Q: What does r²SCAN give for the (100) surface of Mn5Ga2Si (space group I4/mmm)?
A: The work function is 4.51 eV.

Task: estimate the spin-polarised G0W0 from HSE06 (with r2SCAN+U's spin-orbit coupling added) result for ZnVAs2S6 (space group #5).
Answer: splitting of the conduction edge between the spins by G0W0 from HSE06 with spin-orbit coupling 0.00 eV, band gap by G0W0 from HSE06 with spin-orbit coupling 1.67 eV and margin from the conduction edge up to the lowest empty d level by G0W0 from HSE06 with spin-orbit coupling 2.74 eV

Task: estimate the HSE result for LiSrSb (space group Pnma).
Answer: formation energy -1.09 eV/atom

Q: What does r²SCAN give for the (131) surface of Hf2Ni3Al5 (space group Cmc21) (no spin)?
A: The surface energy is 2.12 J/m2.

Task: estimate the r2SCAN+rVV10 result for 1T-SnSeS.
Answer: net magnetic moment 0.00 μB/atom

Q: What does r²SCAN give for Ba3Hf2O7 (space group I4/mmm)?
A: The net magnetic moment is 0.00 μB/atom.

Q: What does r²SCAN give for CaCu4In (space group F-43m)?
A: The formation energy is -0.18 eV/atom.

Q: What does r²SCAN give for V3GaC2 (space group #194)?
A: The density is 6.31 g/cm³, the energy above competing phases is -4 meV/atom, the cohesive energy is 5.95 eV/atom and the states at Fermi level is 0.57 per eV per atom.

Q: What does r²SCAN give for Sm4Co3Ga16 (space group #123)?
A: The volume is 17.6 Å³/atom.
Experiment gives it a volume of 17.81 Å³/atom (293 K, diffraction).

Q: What does r2SCAN+rVV10 give for the (114) NiGa2 surface (space group #139) (spin-paired calculation)?
A: The work function is 4.76 eV.

Task: estimate the r²SCAN result for KBiW2O8 (space group C2/c).
Answer: calculated band gap 3.08 eV

Task: estimate the r²SCAN result for InAlO2 (space group R-3m).
Answer: bulk modulus 168 GPa

Q: What does PBEsol+DMFT at 600 K with a fixed double counting, paramagnetic give for Gd2Ni8P (space group #38)?
A: The paramagnet's gap by DMFT is 0.0 eV, the mass enhancement by DMFT is 1.54, the electronic heat capacity coefficient γ by DMFT, per formula unit is 29.7 mJ/(mol K²), the largest instantaneous local moment along one axis by DMFT is 1.03 μB and the paramagnet's largest lasting local moment along one axis by DMFT is 0.14 μB.

Task: estimate the r2SCAN+D4 result for P2Br4 (space group #2).
Answer: net magnetic moment 0.00 μB/atom

Q: What does r²SCAN give for the (001) Mn3Al5 surface (space group #139)?
A: The surface energy is 1.58 J/m2.

Task: estimate the diffusion Monte Carlo on cohesion (with LDA's fixed nodes) result for cotunnite-type CaH2.
Answer: cohesive energy by diffusion Monte Carlo 2.84 eV per atom
Measurements on it find a cohesive energy of 2.75 eV per atom.

Q: What does r²SCAN give for the (001) FePd6Bi surface (space group #123)?
A: The surface energy is 1.17 J/m2.

Task: estimate the r²SCAN result for the (211) Ti3Zn2N surface (space group #213).
Answer: surface energy 2.11 J/m2

Task: estimate the r²SCAN result for Fe5Co6Si (space group Immm).
Answer: bulk modulus 204 GPa

Task: estimate the r2SCAN+rVV10 result for zincblende BeS (space group #216).
Answer: formation energy -1.24 eV/atom
Measurements on it find a formation enthalpy of -56 kcal/mol (zincblende, 298.15 K, solution calorimetry).

Q: What does r²SCAN give for Mg2CoH5 (space group #129)?
A: The mean energy to give off all its H2 is 0.96 eV per molecule and the mass that it can give off as H2 is 4.48 %.

Q: What does HSE give for Zn2Sb2O7 (space group #15)?
A: The net magnetic moment is 0.00 μB/atom.

Task: estimate the r²SCAN result for Ti2MoAu (space group #225).
Answer: shear modulus 65 GPa and Young's modulus 174 GPa

Q: What does PBEsol+DMFT at 600 K with a fixed double counting give for Fe6Ga2B (space group #225) (double counting: fixed, bands: pbesol, kelvin: 600)?
A: The magnetic ions' share of the states at the poorer edge of the gap by DMFT, taken as 0 if there is no gap or a wide band sets it is 0.00 % and the mean lasting moment of the Fe atoms by DMFT is 1.41 μB.